PBEsol predicts that a (031) slab of orthorhombic Cu₃TeSe₂ [Imm2] (remark: perhaps lowered by a distortion) has a surface energy of 0.30 J/m².
r²SCAN predicts that a (100) slab of orthorhombic ReP₃ [Pnma] (remark: may be polar) has a surface energy of 1.55 J/m².
r2SCAN+U gives rhombohedral MoMg₃Cu₄O₈ [R-3m] a density of 4.94 g/cm³ and an energy above competing phases of 66 meV/atom.
r²SCAN gives tetragonal AlPa₂Ge₅ [P4/mmm] a net moment of 0.00 μB per atom.
r2SCAN+rVV10 predicts that half-Heusler LuPtBi [F-43m] has an energy of formation of -1.09 eV per atom.
PBEsol gives Sn4As3Se [I4/mmm] a shear modulus of 32 GPa and a Young's modulus of 83 GPa.
r2SCAN+rVV10, for the best-conducting or the mean polarisation predicts that La4GeSe3 [Pm-3m] (remark: above a zero of ε1 at 1.39 eV that is too damped to count) has an energy of the lowest plasmon for the best-conducting or the mean polarisation of 11.94 eV.
r²SCAN predicts that CoCuO₂ delafossite (temperature: 300) has a lattice thermal conductivity along c at 300 K by the Boltzmann equation in r2SCAN of 110.87 W/(m K).
Experiment gives CdGeAs2 (I-42d) a thermal conductivity of 4.8 W/(m K) (chalcopyrite, 300 K). Boltzmann equation in r2SCAN gives chalcopyrite CdGeAs₂ (temperature: 300) a mean lattice thermal conductivity at 300 K by the Boltzmann equation in r2SCAN of 7.30 W/(m K), a lattice thermal conductivity in its worst direction at 300 K by the Boltzmann equation in r2SCAN of 7.27 W/(m K), a ratio of the best direction's lattice thermal conductivity to the worst's at 300 K by the Boltzmann equation in r2SCAN of 1.01, a mean width of the phonons, as a share of their frequency, in r2SCAN at 300 K of 1.3 % and a share of the lattice thermal conductivity that is tunnelling between modes at 300 K by the Boltzmann equation in r2SCAN of 1.64 %.
Boltzmann equation in PET-MAD, on a structure that the potential relaxed and DFT didn't gives orthorhombic PtNiS₂ [Pmm2] (temperature: 300) a mean lattice thermal conductivity at 300 K by the Boltzmann equation in a learned potential of 24.58 W/(m K), a lattice thermal conductivity in its best direction at 300 K by the Boltzmann equation in a learned potential of 30.26 W/(m K), a lattice thermal conductivity in its worst direction at 300 K by the Boltzmann equation in a learned potential of 19.99 W/(m K), a ratio of the best direction's lattice thermal conductivity to the worst's at 300 K by the Boltzmann equation in a learned potential of 1.51, a mean lattice thermal conductivity with one isotope of each element at 300 K by the Boltzmann equation in a learned potential of 25.39 W/(m K) and a mean width of the phonons, as a share of their frequency, at 300 K by the Boltzmann equation in a learned potential of 0.42 %.
r2SCAN+rVV10 predicts that trigonal GeSiTe₃ [P-31m] has a bulk modulus of 31 GPa.
r2SCAN+rVV10 gives rhombohedral In₇As₅S₃ [R3m] a shear modulus of 24 GPa and a Young's modulus of 61 GPa.
r2SCAN+U gives orthorhombic CrFeO₃ [Pna2₁] a largest atomic moment of 3.80 μB, a magnetisation of 0.00 T and a lead of parallel spins over the best other order of -150 meV per magnetic atom.
r2SCAN+rVV10 predicts that trigonal Ga₂AsTe [P-3m1] has a density of 5.36 g/cm³, an energy above competing phases of 35 meV/atom and a cohesive energy of 3.30 eV/atom.
r²SCAN gives tetragonal PtFe₂Mn [P4/mmm] a shear modulus of 45 GPa and a Young's modulus of 123 GPa.
r²SCAN gives orthorhombic Cd₂SrSb₂ [Pnma] a calculated band gap of 0.60 eV.
r²SCAN predicts that the (112) surface of Mn3Cu2As3 [I4/mmm] has a surface energy of 0.74 J/m².
Measurements on Be4TeO7 (cubic, F-43m) find a density of 4.2 g/cm³ (powder, measured density). HSEsol gives hexagonal Be₄TeO₇ [P6₃mc] a calculated least direct gap of 4.88 eV, a calculated band gap with spin-orbit coupling of 4.89 eV, a density of 4.29 g/cm³ and an energy above competing phases of -68 meV/atom.
strained cells' stresses (r2SCAN+rVV10) gives rhombohedral GeAsTe₃ [R-3] (temperature: 600, bands: hse06, carriers: holes, doping: 19) a longitudinal modulus, as AMSET was given it of 50 GPa.
r²SCAN predicts that CuSi2O5 [Pnnm] has an energy of formation of -2.41 eV per atom.
r²SCAN predicts that monoclinic PtOsP₄ [P2₁/c] has a density of 8.89 g/cm³, an energy above competing phases of 149 meV/atom, a cohesive energy of 5.11 eV/atom and a states at Fermi level of 0.28 per eV per atom.
r²SCAN gives In7SnO12 [R-3] an energy of formation of -1.78 eV per atom.
When ZrO2 (P21/c) is measured, the volume is 11.70 Å³/atom (diffraction). r²SCAN gives rutile-type ZrO₂ a volume of 12.9 Å³ per atom.
r2SCAN+rVV10 predicts that tetragonal WBeO₄ [I-4] has a net moment of 0.00 μB per atom.